Computed values

## Pt2Ni (P-3m1)
r2SCAN results
shear modulus: 91 GPa
Young's modulus: 242 GPa

## NaMn5Al4Si5O24As (I-4c2)
r2SCAN+U results
shear modulus: 91 GPa
Young's modulus: 232 GPa

## Pt3Ni2Sr (P6/mmm)
r2SCAN results
shear modulus: 77 GPa
Young's modulus: 197 GPa

## ZrLa2S5 (Pnma)
r2SCAN+rVV10 results
shear modulus: 43 GPa
Young's modulus: 110 GPa

## AlAu2O2 (R-3m)
r2SCAN results
shear modulus: 52 GPa
Young's modulus: 143 GPa

## BaSc6Te8 (P2/m)
r2SCAN results
shear modulus: 24 GPa
Young's modulus: 60 GPa

## GaScSrSiO6 (P2_1/c)
r2SCAN results
shear modulus: 65 GPa
Young's modulus: 165 GPa

## GeTe (P2_13)
r2SCAN results
shear modulus: 21 GPa
Young's modulus: 44 GPa
expt.: GeTe (R3m): shear modulus = 23.4 GPa (ultrasonic pulse-echo time of flight); GeTe (rhombohedral, R3m): Young's modulus = 58.5 GPa (ceramic, 300 K, derived from ultrasonic sound velocities)